CsLaTeSe (R3m, #160) by HSE06 hybrid DFT -> calculated smallest valence-to-conduction band gap at the same k-point 2.913 eV
ordered CdSnP₁.₅Sb₀.₅ (C2, #5), (010) in-plane biaxial strain of +1.5% by r2SCAN meta-GGA -> mean atomic volume 28.0 Å³/atom
VTa2N3 (R32) by r2SCAN meta-GGA -> formation energy from the elements -1.32 eV per atom
NbWMo₂ (F4̄3m, #216) by HSE06 hybrid DFT -> formation energy from the elements -0.07 eV per atom
PtGe₃S₄Se₂Te₂ (P1, #1) by rVV10 -> lowest q = 0 optical phonon frequency ν_opt (minus sign if imaginary) 57.07 cm^-1
IrPdCuAl (F-43m), +1% uniaxial strain along [110], other dimensions held by r2SCAN meta-GGA -> electronic density of states near the Fermi level (within about 0.2 eV) 0.359 states/eV per atom, Fermi velocity averaged over the Fermi surface 5.695 10⁵ m/s, energy difference ΔE with respect to the unstrained lattice 1.422 meV per atom, uniaxial normal stress (compression negative) 3.350 GPa
Ti₄SiC₂As (P6̄m2, #187) by HSE06 hybrid DFT -> formation energy from the elements -0.97 eV per atom
MgGeO3 (R32) by TASK -> electron band mass 0.38 m₀
CsRbTeF₆ (P3, #143) by GGA-PBEsol -> static k value 9.3
NbCrN (P4/nmm, #129), +2% uniaxial strain parallel to [001] by HSE06 hybrid DFT -> electronic density of states near the Fermi level (within about 0.2 eV) 0.293 states/eV per atom, energy difference ΔE with respect to the unstrained lattice 6.226 meV per atom, uniaxial normal stress (compression negative) 8.727 GPa
Pb6Bi3IBr2 (C2/m) by TASK -> electron band mass 0.13 m₀
CsKAuBi (Ama2, #40) by r2SCAN meta-GGA (remark: doubtful) -> static k value 12.7
BaCrF₆ (R3̄m, #166), pressure: 12 GPa by SOGGA11 -> mean atomic volume 13.9 Å³/atom [observed: BaCrF6 (R-3m) at ambient pressure: volume = 13.83 Å³/atom (diffraction)]
GdIr₂Ga₂ (I4/mmm, #139), +2% uniaxial strain parallel to [001] by GGA-PBEsol -> net magnetization 1.42 μB/atom
IrPd₂NiGe₂ (P4̄m2, #115) by GAM -> formation energy from the elements -0.41 eV per atom
Sn₂Se₃ (C2/m, #12) by DFT-LDA -> electronic density of states near the Fermi level (within about 0.4 eV) 0.450 states/eV per atom
La2ScSnN (P4/mmm) by SCAN -> calculated band gap Eg 0.00 eV
KMgRhCl₆ (P312, #149) by BEEF-vdW -> bulk elastic modulus 21 GPa
MnTiF₆ (R3̄, #148) by r2SCAN+rVV10 -> mean atomic volume 12.8 Å³/atom
TaNbPd (P4/nmm, #129) by GGA-PBEsol -> electronic density of states near the Fermi level (within about 0.2 eV) 0.766 states/eV per atom, G_Hill 68.19 GPa, isotropic Young's modulus in the Voigt–Reuss–Hill (VRH) scheme 184.5 GPa, elastic constant C11 282.3 GPa, elastic constant C12 188.2 GPa, elastic constant C13 158.7 GPa
ScZrN (P-6m2), +1.5% biaxial strain in the (11-20) plane, other dimensions held by r2SCAN meta-GGA -> lowest q = 0 optical phonon frequency ν_opt (minus sign if imaginary) 42.05 cm^-1
ScTlS₂ (R3̄m, #166) by r2SCAN meta-GGA (remark: doubtful: two programs disagree under PBEsol) -> electron band mass 0.82 m₀
MgZrRu₄ (F4̄3m, #216), +3% (001) biaxial strain, out-of-plane dimension fixed by r2SCAN meta-GGA (remark: without LO-TO splitting) -> highest-frequency Γ mode without LO–TO splitting 267 cm^-1
cubic WSnO₄ by GGA-PBEsol -> formation energy from the elements -1.89 eV per atom [observed: WSnO4 (phase not stated): formation enthalpy = -1163 kJ/mol (298 K)]
ordered AlP₀.₆Sb₀.₄ (R3m, #160) by HSE06 hybrid DFT -> formation energy from the elements -0.47 eV per atom
Ag₃AsO₄ (P4̄3n, #218) by M06-SX -> calculated band gap Eg 1.55 eV [observed: optical gap = 1.55 eV (from a Tauc plot for direct transitions, at an unstated temperature, by diffuse reflectance, on a powder)]
Pb4SnSTe4 (R-3m), -1% biaxial strain in the (10-10) plane by GGA-PBEsol (remark: without LO-TO splitting) -> highest-frequency Γ mode without LO–TO splitting 184 cm^-1
Ga₄AlBP₆ (P3m1, #156) by GGA-PBEsol -> formation energy from the elements -0.31 eV per atom
Li₃AgSi₂O₆ (P2₁, #4) by DFT-LDA -> calculated smallest valence-to-conduction band gap at the same k-point 2.235 eV
ordered Ba₀.₅Sr₀.₅CuSF (P4mm, #99) by r2SCAN+D4 -> formation energy from the elements -2.33 eV per atom
K4H2SeSI2 (Pm) by r2SCAN+D3(BJ)-ATM -> ⟨ε∞⟩ 2.817, directionally averaged long-wavelength refractive index 1.679
chalcopyrite ZnSnAs₂, (001) in-plane biaxial strain of +0.5% by r2SCAN meta-GGA (remark: without LO-TO splitting) -> highest-frequency Γ mode without LO–TO splitting 233 cm^-1